compound  symmetry  case  theory  remark  result  observed
Mg2Li2NP  R3m  -  r2SCAN+rVV10  -  theoretical E_gap 1.16 eV  -
ZnCdS2  P3m1  -  GGA-PBE  -  theoretical E_gap 1.30 eV  -
InScS2Te  Imm2  -  GGA-PBEsol  -  theoretical E_gap 1.57 eV  -
AgMo3  P2/m  under uniaxial strain of +1.5% in the [100] direction  DFT-LDA  -  longest Mo–neighbour distance in the first coordination sphere 3.205 Å; mean lateral strain ε_lat -0.630 %  -
TiSi3O8  R3m  sheared by +1.12% between the [0001] and [1-100] axes  DFT-LDA  -  theoretical E_gap 4.28 eV  -
NaLiP2Se4  Cm  on the lattice of NaLiAs2Se4  PBEsol+D3  -  harmonic mean of the directional hole effective masses 0.150 m₀  -
Ga4Na  I4/mmm  -  DFT-LDA  -  density of states N(E) averaged over approximately EF ± 0.2 eV 0.207 states/eV per atom  -
A15 GaMo3  Pm-3n  under biaxial strain of +2.4% in the (110) plane  GGA-PBEsol  -  mean atomic volume 15.3 A^3/atom  unstrained GaMo3 (Pm-3n): volume 15.05 Å³/atom (2 K, diffraction)
Zr2CO  P4/mmm  -  GGA-PBEsol  without LO-TO splitting  highest-frequency Γ mode without LO–TO splitting 532 1/cm  -
NbN  Fm-3m  -  r2SCAN meta-GGA  doubtful: it includes the strain energy of another functional's geometry  heat of formation -1.11 eV atom⁻¹  NbN (phase not stated): formation enthalpy -59 kcal/mol (298 K)
Au2LiKS2  Amm2  -  GGA-PBE  -  longest K–neighbour distance in the first coordination sphere 3.723 Å  -
NbMo2WS8  Imm2  -  PBE+D3(BJ)  -  theoretical E_gap 0.00 eV  -
PdPt3Si4  Pm  under uniaxial strain of -1.5% in the [100] direction  PET-OMAD-S (machine-learned potential)  -  energy relative to the unstrained structure 1.159 meV per atom; applied uniaxial stress (σ > 0 for tension) -1.580 GPa  -
WZrN  P4/nmm  -  GGA-PBEsol  -  heat of formation -0.30 eV atom⁻¹  -
NbS2  -  two-dimensional structure  GGA-PBEsol  -  work function φ 6.09 eV  -
HfSiC2  P3m1  -  PET-MAD-S 1.6 (machine-learned potential)  -  G_Hill 72.88 GPa; Hill Young's modulus EH 191.3 GPa; stiffness matrix element C11 308.1 GPa; stiffness matrix element C12 89.45 GPa; stiffness matrix element C13 89.13 GPa; stiffness matrix element C33 386.8 GPa  -
Mg3ZnS2Se2  I4/mmm  +2.25% uniaxial strain along [100]  r2SCAN meta-GGA  -  theoretical minimum direct energy gap 1.629 eV  -
half-Heusler AuMnSb  -  cell parameters taken from MnPtSb  revPBE  -  density of states N(E) averaged over approximately EF ± 0.2 eV 0.430 states/eV per atom; mean Fermi velocity ⟨vF⟩ 4.751 10⁵ m/s; electron spin polarization in an energy window around EF -38.67 %; max. atomic spin moment ms 4.127 Bohr magnetons  unstrained AuMnSb (F-43m): ordered moment 4.2 μB (for Mn)
B1 LaP  -  sheared by +3.6% between the [110] and [001] axes  WC  doubtful  density of states N(E) averaged over approximately EF ± 0.2 eV 0.115 states/eV per atom  -
Al3PAsSb  Imm2  -  MACE-MPA-0 (machine-learned potential)  -  G_Hill 33.51 GPa; Hill Young's modulus EH 87.29 GPa; ν_VRH 0.302; HV (empirical estimate) 5.061 GPa; aggregate compressional wave velocity VP 5.791 km/s; isotropic aggregate VS 3.083 km/s  -
LaSb3O9  C2221  -  r2SCAN meta-GGA  -  theoretical minimum direct energy gap 2.162 eV  -
Nb4TaCN4  Amm2  -  PET-OMAD-S (machine-learned potential)  without LO-TO splitting  highest-frequency Γ mode without LO–TO splitting 610 1/cm  -
SiC  P3m1  -  GGA-PBE  -  theoretical E_gap 1.74 eV  SiC (6H): band gap 3.0 eV (indirect, approximate)
SnCd2GeO6  R3  under biaxial strain of +0.8% in the (0001) plane  HSE06@PBE  -  theoretical E_gap 2.50 eV  -
GaTi  P4/mmm  cell parameters taken from MnGa  PET-OMat-S (machine-learned potential)  -  lowest optical-branch frequency at the BZ center (negative for an imaginary mode) 262.0 1/cm  -
GeSi3O8  C2  under biaxial strain of +2% in the (100) plane  DFT-LDA  -  mean atomic volume 14.3 A^3/atom  -
Nb4W2C3  C2/m  -  r2SCAN meta-GGA  -  theoretical E_gap 0.00 eV  -
CrB-type ZrCu  -  -  LAK  doubtful: it includes the strain energy of another functional's geometry  heat of formation -0.08 eV atom⁻¹  -
Ti2SrBaO6  Fm-3m  sheared by +4.5% between the [110] and [001] axes  GGA-PBE  -  harmonic mean of the directional hole effective masses 1.233 m₀; energy relative to the unstrained structure 9.240 meV per atom; σ_shear 5.198 GPa  -
NiHfGe2Si2  C2  under 5 GPa pressure  DFT-LDA  -  density of states N(E) averaged over approximately EF ± 0.2 eV 0.533 states/eV per atom  -
wurtzite AlP  -  -  GLLB-SC  -  theoretical E_gap 3.33 eV  AlP (F-43m): band gap 2.5 eV
SnSSe  C2/m  under uniaxial strain of +0.5% in the [010] direction  PBE+D3(BJ)  -  longest S–neighbour distance in the first coordination sphere 2.617 Å; mean lateral strain ε_lat -0.155 %  -